{"formula": "CsHg2", "sg": "Fd-3m, No. 227", "case": "Cs-site K (K_{Cs}), 1 of 8 replaced", "xc": "DFT (r2SCAN)", "remark": "doubtful", "substitution energy E_sub [eV]": -0.03}
{"formula": "m-zirconium(IV) oxide (010) surface", "case": "film 7.8 angstroms in thickness", "xc": "PBE0@PBE", "calculated direct gap Eg,dir [eV]": 4.186, "expt.": "bulk ZrO2 (monoclinic, P21/c): smallest direct gap = 5.3 eV (electron energy loss spectroscopy)"}
{"formula": "GaSe", "case": "neutral Ga-on-Se antisite in a sheet, 36-atom cell", "xc": "DFT (r2SCAN)", "remark": "doubtful", "WF [eV]": 4.96}
{"formula": "ilmenite cadmium metastannate (11-20) surface", "sg": "R-3, No. 148", "case": "film 8.2 angstroms in thickness", "xc": "PBE0@PBE", "IP [eV]": 8.49}
{"formula": "PtPd2NiSi4", "sg": "Pm", "case": "neutral Pt vacancy (site 1 of 2), 32-atom cell", "xc": "DFT (r2SCAN)", "D(E) averaged from about 0.4 eV below to about 0.4 eV above EF [states/eV per atom]": 0.277}
{"formula": "SnSiO4 (001) surface", "sg": "P2_1, No. 4", "case": "film 9.4 angstroms in thickness", "xc": "HSE06@PBE", "calculated band gap [eV]": 4.28}
{"formula": "RuCuAl4", "sg": "I422, No. 97", "case": "Al-site Ga (Ga_{Al}), 1 of 16 replaced", "xc": "DFT-PBEsol", "lattice parameter along the a axis [Å]": 5.946, "c lattice constant [Å]": 5.117, "mean distance between the dopant and its 15 nearest neighbours [Å]": 2.968, "atomic volume change ΔΩ/Ω0 [%]": 0.052}
{"formula": "InGa2AsSb2 (11-20) surface", "sg": "P3m1, No. 156", "case": "film 6.6 angstroms in thickness", "xc": "DFT-PBE", "calculated band gap [eV]": 0.35}
{"formula": "MnFePtNi5", "sg": "Immm, No. 71", "case": "Pt-site Au (Au_{Pt}), 1 of 4 replaced", "xc": "MACE-MPA-0 (machine-learned potential)", "substitution energy E_sub [eV]": 1.07}
{"formula": "Al2AsSb", "sg": "Pmn2_1, No. 31", "xc": "DFT-PBE", "lattice parameter along the a axis [Å]": 4.232, "length of lattice vector b [Å]": 8.479, "c lattice constant [Å]": 5.956, "mass per unit volume [g/cm³]": 3.895, "mean nearest-neighbour distance [Å]": 2.533, "average distance d_avg from As to the 4 nearest atoms [Å]": 2.511}
{"formula": "GaAl2", "sg": "C2/m", "case": "(001) surface, 14.1 Å film", "xc": "PET-OMAD-S (machine-learned potential)", "E_surf [J/m²]": 0.77}
{"formula": "3C-carborundum (110) surface", "sg": "F-43m, No. 216", "case": "H-terminated 9.3 Å slab", "xc": "HSE06@PBE", "electron affinity (EA) [eV]": 2.71}
{"formula": "WMo3S7Te", "sg": "P3m1, No. 156", "case": "Mo-site vanadium (site 3 of 3), 1 of 9 replaced", "xc": "vdW-DF-C09", "calculated gap between the highest occupied and lowest unoccupied levels [eV]": 0.000}
{"formula": "NbMo", "sg": "Cmmm, No. 65", "case": "neutral antisite Nb on the Mo sublattice (Nb_{Mo}), 32-atom simulation cell, -1.5% equibiaxial strain parallel to (100)", "xc": "DFT-PBEsol", "D(E) averaged from about 0.4 eV below to about 0.4 eV above EF [states/eV per atom]": 0.677}
{"formula": "Hf2V2TiN5", "sg": "Immm, No. 71", "xc": "LAK", "remark": "doubtful: it includes the strain energy of another functional's geometry", "ΔHf [eV per atom]": -1.48}
{"formula": "Hf3C2N (001) surface", "sg": "Immm, No. 71", "case": "film 9.7 angstroms in thickness", "xc": "DFT-PBEsol", "E_surf [J/m²]": 4.30}